{"formula": "Cu3 Mg2 Ni1", "sg": "R-3m, no. 166", "case": "magnesium-site zinc (ZnMg), sublattice concentration 1/8", "xc": "vdW-DF-cx", "remark": "doubtful: it includes the strain energy of another functional's geometry", "substitution energy E_sub [eV]": 0.4}
{"formula": "Ba5CaMg4", "sg": "P4/mmm", "case": "(101) surface, 12.7 Å film", "xc": "r2SCAN+SOC", "remark": "doubtful", "average DOS within approximately ±0.2 eV of the Fermi level [states/eV per atom]": 1.141}
{"formula": "Au3 In2 Sn1", "case": "(010) thin film, film thickness ~8 Å, plane indexed on the ordered lattice", "xc": "DFT (PBEsol)", "a-axis length [angstrom]": 8.374, "cell length b [angstrom]": 8.949, "mean nearest-neighbour (NN) spacing [angstrom]": 2.765, "z_max − z_min of the atomic positions [angstrom]": 6.121}
{"formula": "2H-AgAlO₂", "case": "aluminum-site tungsten (WAl), sublattice concentration 1/8", "xc": "HSE06 hybrid DFT", "calculated largest gap near EF [eV]": 1.848, "calculated energy gap between occupied and unoccupied states [eV]": 0.081, "total spin magnetic moment of the cell [μB]": 2.999, "largest on-site spin moment [μB]": 2.020, "measured": "undoped AgAlO2 (Pna21): band gap = 2.95 eV (powder)"}
{"formula": "Zr₃AlC₂ MAX phase", "xc": "r2SCAN-L", "average DOS within approximately ±0.4 eV of the Fermi level [states/eV per atom]": 0.297}
{"formula": "Ce1 Ge2 Rh2", "sg": "I4/mmm, no. 139", "case": "(100) surface plane, 4.1 Å slab", "xc": "r2SCAN meta-GGA", "remark": "doubtful", "net magnetization [μ_B/atom]": 0.2}
{"formula": "Co4Pt5Ni", "sg": "P4/mmm", "case": "(110) surface, 3.8 Å film", "xc": "HSE06 hybrid DFT", "remark": "doubtful: the cells may be in different spin or electronic states, so their differences needn't come from the stated change", "work function φ [eV]": 5.0}
{"formula": "In1 La1 Mg1 Zn2", "sg": "I-4m2, no. 119", "xc": "DFT (PBEsol)", "C33 [GPa]": 100.5, "C44 [GPa]": 46.94, "Poisson's ratio (Hill)": 0.249, "polycrystalline longitudinal sound velocity [km s⁻¹]": 4.329, "polycrystalline transverse sound velocity [km s⁻¹]": 2.503, "Debye temperature derived from elastic moduli [K]": 295.9}
{"formula": "α-Mg₂C₃", "xc": "PET-MAD-S 1.6 (machine-learned potential)", "volume [A^3/atom]": 13}
{"formula": "Co1 Mo2 Ni1 Si2", "sg": "R3m, no. 160", "case": "(11-20) surface plane, 5.8 Å slab", "xc": "HSE06 hybrid DFT", "remark": "doubtful: it includes the strain energy of another functional's geometry", "surface energy [J m-2]": 2.0}
{"formula": "La2Rh2In", "sg": "P4/mbm", "case": "(100) surface, 7.6 Å film", "xc": "MS-B86bl", "calculated band gap Eg [eV]": 0.0}
{"formula": "LiSrBi", "sg": "Pnma", "case": "(100) surface, 8.1 Å film", "xc": "r2SCAN meta-GGA", "remark": "doubtful: the cells may differ in a second way, such as a distortion that only some of them made, so their differences needn't come from the stated change", "surface energy [J m-2]": 0.8}
{"formula": "TiRhP", "sg": "P-62m", "case": "(10-10) surface, 16.2 Å film", "xc": "HSE06 hybrid DFT", "remark": "doubtful: it includes the strain energy of another functional's geometry", "surface energy [J m-2]": 2.5}
{"formula": "LiCu3MnS4", "sg": "P-43m", "case": "neutral Cu-on-Mn antisite, 36-atom cell, from the pure elements", "xc": "SevenNet-0 (machine-learned potential)", "energy of formation [eV]": 1.5}
{"formula": "F6 K2 Ni1", "sg": "Fm-3m, no. 225", "case": "(110) surface plane, 11.4 Å slab", "xc": "HSE06 hybrid DFT", "electron affinity (EA) [eV]": 5.6}
{"formula": "Pt2 Sc1 Y1", "sg": "Fm-3m, no. 225", "case": "(110) surface plane, 9.5 Å slab", "xc": "r2SCAN+SOC", "calculated band gap Eg [eV]": 0.0}
{"formula": "Ir2 La1 Sb1 Sn1", "sg": "Cmme, no. 67", "case": "tin-site gallium (GaSn), sublattice concentration 1/6", "xc": "HSE06 hybrid DFT", "substitution energy E_sub [eV]": -0.1}
{"formula": "Bi1 Cu4 Mg1", "sg": "F-43m, no. 216", "case": "copper-site manganese (MnCu), sublattice concentration 1/16", "xc": "r2SCAN meta-GGA", "a-axis length [angstrom]": 7.200, "average bond length at the dopant site (6 nearest neighbors) [angstrom]": 2.595, "relative change in volume per atom [%]": 1.694}
{"formula": "W2Mo3S6Se4", "sg": "Cm", "case": "sheet, 1 layer", "xc": "EV93", "IP [eV]": 5.2}
{"formula": "Ca3 In3 Pd1 Sn2", "sg": "P-62m, no. 189", "xc": "DFT (PBEsol)", "average DOS within approximately ±0.2 eV of the Fermi level [states/eV per atom]": 0.285, "Hill shear modulus [GPa]": 32.91, "aggregate Young's modulus Y (VRH) [GPa]": 82.27, "C11 [GPa]": 91.90, "C12 [GPa]": 37.39, "C13 [GPa]": 36.79}
{"formula": "Ag1 In1 Sr1", "sg": "P31m, no. 157", "case": "silver-site gold (AuAg) (next to 3 In and 6 Sr), sublattice concentration 1/9", "xc": "r2SCAN meta-GGA", "a-axis length [angstrom]": 7.911, "unit-cell parameter c [angstrom]": 4.493, "average bond length at the dopant site (9 nearest neighbors) [angstrom]": 3.192, "relative change in volume per atom [%]": -0.337}
{"formula": "Pb3 S4 Se1 Sn2", "sg": "I4mm, no. 107", "case": "(100) surface plane, 8.3 Å slab", "xc": "HSE06 hybrid DFT", "remark": "doubtful: it includes the strain energy of another functional's geometry", "surface energy [J m-2]": 0.1}
{"formula": "Ag2 Bi1 K4 Sb1", "sg": "Amm2, no. 38", "xc": "HSEsol", "calculated band gap Eg [eV]": 1.6}
{"formula": "chalcopyrite Ga₀.₅Al₀.₅As", "sg": "I-42d, no. 122", "case": "(110) surface plane, 6.0 Å slab", "xc": "HSE06 hybrid DFT", "IP [eV]": 5.6}
{"formula": "Co2 Fe2 Mn1 Pd1", "sg": "P2/m, no. 10", "xc": "r2SCAN meta-GGA", "volume [A^3/atom]": 13}
{"formula": "Ta3VSe10", "sg": "Pm", "xc": "r2SCAN+D3(BJ)", "average electron effective mass [m_e]": 1.16}
{"formula": "C1 Fe2", "case": "(010) thin film, thickness ≈ 10 Å, Ni substituted for the outermost Fe", "xc": "DFT (PBEsol)", "work function φ [eV]": 5.3}
{"formula": "Au3 Cu2", "sg": "C2/m, no. 12", "case": "(001) surface plane, 4.5 Å slab", "xc": "BEEF-vdW", "calculated band gap Eg [eV]": 0.0}
{"formula": "rock-salt SnSe", "xc": "revTPSS", "volume [A^3/atom]": 27, "measured": "volume = 27.27 Å³/atom (diffraction)"}
{"formula": "F6 Pd1 Ta1", "sg": "C2/m, no. 12", "case": "two-dimensional crystal, 2-layer", "xc": "HSE06+D3(BJ)", "work function φ [eV]": 6.0}
{"formula": "Ca2 Ir4 Si3 Ta1", "sg": "P-4m2, no. 115", "case": "neutral antisite silicon on the iridium sublattice (SiIr) (site 1 of 3), simulation box of 30 atoms", "xc": "r2SCAN meta-GGA", "average DOS within approximately ±0.4 eV of the Fermi level [states/eV per atom]": 0.491}
{"formula": "Ga1 Sb1", "case": "(100) thin film, ca. 14 Å thick", "xc": "DFT (PBEsol)", "work function φ [eV]": 4.3}